Simulation summary

crystal & space group & case & theory & remark & result & observed \\
\hline
ZrZn & Pmma, #51 & - & GGA-PBEsol & - & density of electronic states g(E) within roughly 0.4 eV on either side of the Fermi level 0.507 states/eV per atom & - \\
wurtzite-derived β-copper(I) gallium oxide(100) surface & - & film 8.0 angstroms in thickness & GGA-PBEsol & - & EA 4.85 eV & - \\
PtPd2 & I4/mmm & (001) surface, 17.8 Å film & GGA-PBEsol & doubtful: it includes the strain energy of another functional's geometry & surface energy 1.92 J/m^2 & - \\
hexagonal close-packed lutecium(10-10) surface & - & film 15.2 angstroms in thickness & GGA-PBE & - & surface energy 1.07 J/m^2 & - \\
indium monoantimonide & - & - & SevenNet-l3i5 (machine-learned potential) & - & atomic volume 36.7 Å3/atom & volume 33.98 Å³/atom (diffraction) \\
Ti2ZrVO8 & C222, #21 & - & r²SCAN & doubtful: it includes the strain energy of another functional's geometry & enthalpy of formation -3.19 eV atom⁻¹ & - \\
VBGe2 & P3m1 & (11-20) surface, 7.2 Å film & optB86b-vdW & doubtful: it includes the strain energy of another functional's geometry & surface energy 0.36 J/m^2 & - \\
Se & Pbam & (110) surface, 10.9 Å film & DFT-LDA & - & work function Φ 5.13 eV & Se (phase not stated): work function 5.9 eV (clean surface in vacuum) \\
wurtzite AlP & P63mc & (11-20) surface, 9.7 Å film & GGA-PBEsol & - & mean nearest-neighbor separation 2.336 angstrom; extent of the slab's atomic coordinates along the surface normal 8.054 angstrom; shortest interatomic distance 2.298 angstrom & - \\
ordered Si2.5Ge0.5N4 & Cc, #9 & Al at the Si position (Al_Si) (site 2 of 5), 1-in-10 replacement & DFT-LDA & doubtful & net spin magnetization integrated over the cell 0.500 μ_B; maximum site-projected spin moment 0.201 μ_B & - \\
Al2NP & R-3m & - & r²SCAN+D4 & - & density of electronic states g(E) within roughly 0.4 eV on either side of the Fermi level 0.173 states/eV per atom & - \\
ordered Ge0.5Si0.5O2(010) surface & P21/c, #14 & film 8.6 angstroms in thickness & GGA-PBEsol & - & mean nearest-neighbor separation 1.763 angstrom; extent of the slab's atomic coordinates along the surface normal 8.354 angstrom; shortest interatomic distance 1.705 angstrom & - \\